At the Stillinger-Weber (force field) level, Hg7S5Te2 [R3m] shows an average volume per atom of 27.2 A^3/atom.
At the DFT (r2SCAN) level, HgSnCs2Br6 [R-3] shows an average volume per atom of 37.0 A^3/atom.
According to DFT-PBEsol, HgSnSeTe [P3m1] has an average volume per atom of 32.7 A^3/atom.
At the DFT (r2SCAN) level, Cu2AgAu3 [P4/mmm] shows an average volume per atom of 15.5 A^3/atom.
At the DFT (r2SCAN) level, MgHg3O4 [P-4m2] shows an average volume per atom of 16.1 A^3/atom.
According to PET-MAD-S 1.6 (machine-learned potential), Ti5VC3N3 [P3m1] has an average volume per atom of 9.7 A^3/atom.
According to HISS, SC16 gallium monoarsenide ((111) in-plane biaxial strain of +2.25%) has an average volume per atom of 21.4 A^3/atom. In experiments on unstrained GaAs (F-43m), the volume is 22.59 Å³/atom (diffraction).
At the DFT-PBEsol level, WTi2 [I4/mmm] shows an average volume per atom of 16.0 A^3/atom.
At the rMS-RPBEl level, PdMoTi [P4/nmm] shows an average volume per atom of 15.5 A^3/atom.
At the DFT (r2SCAN) level, PbSn3Ni [C222_1] shows an average volume per atom of 24.6 A^3/atom.
At the DFT-PBEsol level, dolomite-type BaB2TiO6 [R-3] shows an average volume per atom of 11.9 A^3/atom. When BaB2TiO6 (R-3) is measured, the volume is 11.92 Å³/atom (diffraction).
According to r²SCAN+rVV10, CoLaSi3 [Fmm2] has an average volume per atom of 16.6 A^3/atom.
At the DFT (r2SCAN) level, Hg3SSeTe [Imm2] shows an average volume per atom of 30.2 A^3/atom.
At the DFT (r2SCAN) level, AgScSe2 [R3m] shows an average volume per atom of 23.8 A^3/atom.
At the hybrid DFT (HSE06) level, AlCoMn2 [F-43m] ((110) in-plane biaxial strain of -3%) (remark: doubtful: the run may have ended in a false, metastable or unconverged electronic or spin state) shows an average volume per atom of 12.7 A^3/atom.
At the DFT-PBEsol level, diantimony triselenide [Fdd2] shows an average volume per atom of 27.9 A^3/atom. Experimentally, Sb2Se3 (Pnma) has a volume of 26.92 Å³/atom (diffraction).
At the vdW-DF-C09 level, AlSc2N3 [I4/mmm] ([001] axis strained uniaxially by +0.75%) shows an average volume per atom of 10.5 A^3/atom.
According to DFT (LDA), AlGa2BP4 [R3m] has an average volume per atom of 17.8 A^3/atom.
According to DFT-PBEsol, GaAuScLi [F-43m] has an average volume per atom of 15.9 A^3/atom.
At the MS-B86bl level, Pd2LaMg [R-3m] shows an average volume per atom of 21.8 A^3/atom.
At the DFT (r2SCAN) level, SrGeN2 [I-42d] shows an average volume per atom of 14.3 A^3/atom.
According to DFT-PBEsol, rock-salt rubidium hydride [Fm-3m] has an average volume per atom of 26.0 A^3/atom. As measured, RbH (Fm-3m) has a volume of 27.50 Å³/atom (diffraction).
At the DFT-PBEsol level, Al3Ga2P3As2 [Imm2] shows an average volume per atom of 21.3 A^3/atom.
At the hybrid DFT (HSE06) level, Li2CsF3 [I4/mmm] shows an average volume per atom of 13.7 A^3/atom.
According to MS1, TiCuAl4 [Cmmm] has an average volume per atom of 18.1 A^3/atom.
At the PET-OMat-S (machine-learned potential) level, HfCo3Zn2 [P4/mmm] shows an average volume per atom of 13.2 A^3/atom.
According to PET-MAD-S 1.6+D3(BJ) (machine-learned potential), SbSeCl [C2/m] ((100) in-plane biaxial strain of +2%) has an average volume per atom of 27.9 A^3/atom.
According to DFT (r2SCAN), MnSrCs2Br6 [P-3m1] has an average volume per atom of 38.6 A^3/atom.
At the MACE-MPA-0 (machine-learned potential) level, Cd4HgSTe4 [R3m] shows an average volume per atom of 34.7 A^3/atom.
At the PET-MAD-S 1.6 (machine-learned potential) level, Li2BaSbP [I4mm] shows an average volume per atom of 23.4 A^3/atom.
At the DFT (r2SCAN) level, Al2Au2Se3Te [C2] shows an average volume per atom of 25.7 A^3/atom.
At the DFT-PBEsol level, CoFe2Ir6Zr3 [C2/m] shows an average volume per atom of 14.6 A^3/atom.